Simulation summary

Calculations on MgRhSb [F4̄3m] with DFT-PBEsol yield a calculated energy band gap of 0.00 eV.
Calculations on BeCd₂O₃ [Imm2] (on the lattice of BeZn2O3) with PBE0 yield a calculated energy band gap of 2.99 eV.
Calculations on Sn₂GeSi [C2] (+2.4% uniaxial strain along [100], other dimensions held) with DFT-HSE06 (remark: doubtful) yield a calculated energy band gap of 0.38 eV.
Calculations on Al5P3As2 [Cm] with DFT-HSE06 yield a calculated energy band gap of 2.12 eV.
With DFT-HSE06, we obtain for GeS [P2₁/m] a calculated energy band gap of 1.08 eV. Experiment gives GeS (phase not stated) a band gap of 1.65 eV (direct).
Calculations on HfSnSe₂Te₂ [C2/m] (-1% biaxial strain in the (100) plane) with HSE12+SOC yield a calculated energy band gap of 0.00 eV.
With PBEsol+SOC, we obtain for Ce₂O₂Te [P3̄m1] a calculated energy band gap of 0.00 eV. Measurements on Ce2O2Te (I4/mmm) find an optical gap of 2.1 eV (roughly, at an unstated temperature, from a diffuse-reflectance Tauc plot, on a powder).
Calculations on TlInSeCl₆ [I4̄] with DFT-HSE06 yield a calculated energy band gap of 2.92 eV.
Calculations on YTaN₂O [Fmm2] (on the lattice of LaTaN2O) with DFT (LDA) yield a calculated energy band gap of 1.21 eV. When unstrained YTaN2O (alloy, Pnma) is measured, the band gap is 2.1 eV (diffuse reflectance).
With DFT-r2SCAN, we obtain for SnSi₂ [I4̄m2] (+2% biaxial strain in the (001) plane, other dimensions held) a calculated energy band gap of 0.44 eV.
With AK13, we obtain for Ag5InF8 [C2/m] a calculated energy band gap of 2.02 eV.
With HISS+SOC, we obtain for BaHBrCl [Pm] (at 1 GPa) a calculated energy band gap of 6.87 eV.
With DFT-HSE06, we obtain for wurtzite GaN [P6₃mc] a calculated energy band gap of 3.25 eV. Experiment gives GaN (P63mc) a band gap of 3.39 eV (2H, 300 K).
With BEEF-vdW, we obtain for RbY₂AgS₄ [P6̄m2] a calculated energy band gap of 2.39 eV.
Calculations on Mn₂CoGa [F4̄3m] (+1.2% biaxial strain in the (001) plane) with DFT-HSE06 yield a calculated energy band gap of 0.00 eV. As measured, unstrained Mn2CoGa (F-43m) has a band gap of 0 eV (metallic, no gap).
Calculations on Zr₂MoAu [Fm3̄m] (+1% biaxial strain in the (001) plane) with MS-PBEl yield a calculated energy band gap of 0.00 eV.